First-principles data

Task: estimate the revPBE+D3(BJ) result for a nanosheet of BiSbTe3 (space group R3m) (layer count 3).
Answer: calculated E_gap 0.37 eV

Task: estimate the rev-vdW-DF2 result for a sheet of Ga2SeS (space group R3m) (3 layers).
Answer: calculated E_gap 1.05 eV

Q: What does HSE06 give for LuGaO3 (space group C2/m)?
A: The calculated E_gap is 4.70 eV.

Q: What does LDA give for a nanosheet of 12R-lead(II) iodide (space group R-3m) (layer count 2)?
A: The calculated E_gap is 2.28 eV.
As measured, PbI2 (P63mc) has an optical gap of 2.58 eV (nanostructure, 3 layers, 3 nm, 4 K, exciton photoluminescence peak wavelength).

Q: What does HSE06@PBE give for Mg2In3GaO8 (space group R-3m)?
A: The calculated E_gap is 3.32 eV.

Task: estimate the r2SCAN result for the LaCuAl3(100) surface (space group I4mm) (d_slab = 8.6 Å).
Answer: calculated E_gap 0.00 eV

Q: What does LDA give for the (101) surface of CuO (space group P42/mmc) (10.0 Å film)?
A: The calculated E_gap is 0.00 eV.

Task: estimate the PBE+D3 result for ZnCd3TeSe2S (space group Cm).
Answer: calculated E_gap 0.60 eV

Task: estimate the GW (G0W0@PBE) result for Hf2TiSiO8 (space group I-4m2).
Answer: calculated E_gap 5.97 eV

Q: What does rSCAN give for the hcp scandium(0001) surface (d_slab = 7.6 Å)?
A: The calculated E_gap is 0.00 eV.
In the lab, bulk Sc (P63/mmc) shows a band gap of 0 eV (a metal, no gap).

Task: estimate the PBEsol result for the CoNbO4(110) surface (space group C2/m) (d_slab = 3.6 Å) (remark: doubtful).
Answer: calculated E_gap 0.49 eV

Task: estimate the HSE06 result for the Sc3AlN4(11-20) surface (space group R-3m) (d_slab = 4.7 Å).
Answer: calculated E_gap 0.90 eV

Q: What does LDA+SOC give for a (111)-cut slab of indium (ca. 8 Å thick, outermost indium exchanged for gold)?
A: The calculated E_gap is 0.00 eV.

Q: What does r2SCAN+rVV10 give for the BeCdSn2P4(100) surface (space group I-4) (d_slab = 14.2 Å)?
A: The calculated E_gap is 0.17 eV.

Q: What does PBEsol give for the rutile titania(110) surface (d_slab = 6.5 Å)?
A: The calculated E_gap is 2.40 eV.
Experiment gives bulk TiO2 (rutile, P42/mnm) a band gap of 3.0 eV.

Task: estimate the r2SCAN+SOC result for Bi3Sb (space group Fm-3m).
Answer: calculated E_gap 0.00 eV

Task: estimate the HSE06@PBE result for the MgZn2Te3(11-20) surface (space group P3m1) (d_slab = 8.7 Å).
Answer: calculated E_gap 2.80 eV

Q: What does PBE0 give for Ti3SnSi4S16 (space group I-4m2)?
A: The calculated E_gap is 2.33 eV.

Q: What does PBEsol give for the (11-20) surface of Mg2Cd2HgS5 (space group R3m) (6.1 Å film)?
A: The calculated E_gap is 1.89 eV.

Task: estimate the rev-vdW-DF2 result for a (100) film of ZrO2 (about 7 Å thick, with Se for the outermost O).
Answer: calculated E_gap 0.00 eV

Task: estimate the HSE06@PBE result for Cs3BrI2 (space group P4/mmm).
Answer: calculated E_gap 4.88 eV

Task: estimate the PBEsol result for the (11-20) surface of ZnSnSb2 (space group R3m) (6.7 Å film).
Answer: calculated E_gap 0.00 eV
Experiment gives bulk ZnSnSb2 (I-42d) a band gap of 0.4 eV.

Task: estimate the HSE06 result for lead(II) telluride (space group Fm-3m).
Answer: calculated E_gap 1.01 eV
Experimentally, it has a band gap of 0.31 eV (rock salt, 300 K).

Q: What does r2SCAN give for ScInGaN3 (space group P3m1)?
A: The calculated E_gap is 2.08 eV.